Within DFT (PBEsol), orthorhombic Ta2Nb4AsP5 [Imm2] (under uniaxial strain of +3% in the [001] direction) is found to have a volume of 16.0 Å³/atom.
Within DFT (PBE), monoclinic Si11C [Pm] (+1% isotropic strain within the (001) plane) is found to have a volume of 18.8 Å³/atom.
Within PBE+D3(BJ), TaVO5 [P21/m] (+3.6% biaxial strain in the (001) plane) is found to have a volume of 12.6 Å³/atom. In the lab, unstrained TaVO5 (Pnma) shows a volume of 16.19 Å³/atom (diffraction).
orthorhombic KYPt2P2 [Pmm2] was studied in DFT (PBE), where its volume equals 20.9 Å³/atom.
Within optB88-vdW, NiAs-type MnSb [P63/mmc] is found to have a volume of 20.2 Å³/atom. Experiment gives it a volume of 21.26 Å³/atom (diffraction).
Within MACE-MPA-0 (machine-learned potential), orthorhombic NiPdSi2 [Pmn2_1] is found to have a volume of 13.5 Å³/atom.
Within MACE-MPA-0 (machine-learned potential), YPbPS [P4/mmm] (-4.5% biaxial strain in the (001) plane) is found to have a volume of 23.0 Å³/atom.
Cd3GaN [Pm-3m] was studied in DFT (PBE), where its volume equals 19.9 Å³/atom.
LiCNS [P63mc] was studied in DFT-LDA, where its volume equals 19.0 Å³/atom.
zinc-blende hafnium carbide was studied in RPBE, where its volume equals 16.3 Å³/atom.
Within PET-OMat-S (machine-learned potential), trigonal Al3As2Sb [P3m1] is found to have a volume of 25.7 Å³/atom.
YGaAl4N6 [Cm] (+3% biaxial strain in the (100) plane) was studied in DFT (PBEsol), where its volume equals 12.1 Å³/atom.
Within DFT (PBE), monoclinic ordered Mg0.2Cd0.8S0.6Se0.4 [Cm] is found to have a volume of 21.4 Å³/atom.
Within PET-OMat-S (machine-learned potential), rhombohedral PtPdCo4 [R-3m] is found to have a volume of 13.7 Å³/atom.
Within DFT-LDA, trigonal ordered Si0.5Ge0.5 [P3m1] (+3.6% isotropic strain within the (0001) plane) is found to have a volume of 22.0 Å³/atom.
orthorhombic TiMo [Cmmm] was studied in DFT-LDA, where its volume equals 15.0 Å³/atom.
Within DFT (PBEsol), trigonal Cd3SeTe2 [P-3m1] is found to have a volume of 25.5 Å³/atom.
trigonal Ti2CN [P3m1] (under uniaxial strain of -2.4% in the [0001] direction) was studied in PET-OMat-S (machine-learned potential), where its volume equals 9.8 Å³/atom.
Cu2InAlO4 [P-3m1] was studied in DFT (PBE), where its volume equals 12.2 Å³/atom.
Within DFT (PBEsol), monoclinic ScCu2InO4 [C2/m] is found to have a volume of 13.2 Å³/atom.
Within PET-MAD-S 1.6 (machine-learned potential), Hf3Ti4N7 [Immm] is found to have a volume of 10.5 Å³/atom.
rhombohedral InGaS3 [R3c] (+3% isotropic strain within the (0001) plane) was studied in SevenNet-l3i5+D3(BJ) (machine-learned potential), where its volume equals 21.1 Å³/atom.
Within DFT (PBE), tetragonal HgSc2S4 [P-42m] is found to have a volume of 27.1 Å³/atom.
Within DFT (r2SCAN), HfTiNbN3 [P3m1] is found to have a volume of 10.6 Å³/atom.
beta-silicon tetrabromide (under uniaxial strain of +0.75% in the [001] direction) was studied in PET-MAD-S 1.6+D3(BJ) (machine-learned potential), where its volume equals 33.3 Å³/atom. Measurements on unstrained SiBr4 (P21/c) find a volume of 33.91 Å³/atom (147 K, diffraction).
Within DFT-LDA, tetragonal ordered Hg0.75Cd0.25S0.5Te0.5 [P4/mmm] (external pressure of 3 GPa) is found to have a volume of 22.7 Å³/atom.
rock-salt SnP [Fm-3m] (-4.5% uniaxial strain along [001]) was studied in MACE-MPA-0 (machine-learned potential), where its volume equals 20.6 Å³/atom.
tetragonal NaSrGa6 [P4/mmm] was studied in DFT (PBE), where its volume equals 21.6 Å³/atom.
Within DFT-LDA, monoclinic ordered RbAuI2.5Cl0.5 [Cm] (-1% isotropic strain within the (100) plane) is found to have a volume of 34.1 Å³/atom.
Within DFT (PBEsol), monoclinic LiSbS2 [C2/c] is found to have a volume of 19.8 Å³/atom.
cubic Ti4IrCo6Ge6 [Im-3m] was studied in DFT (PBE), where its volume equals 13.6 Å³/atom.
Within PET-OMAD-S (machine-learned potential), rhombohedral ordered In1.5Ga0.5O3 [R3] (-1% isotropic strain within the (0001) plane) is found to have a volume of 11.8 Å³/atom.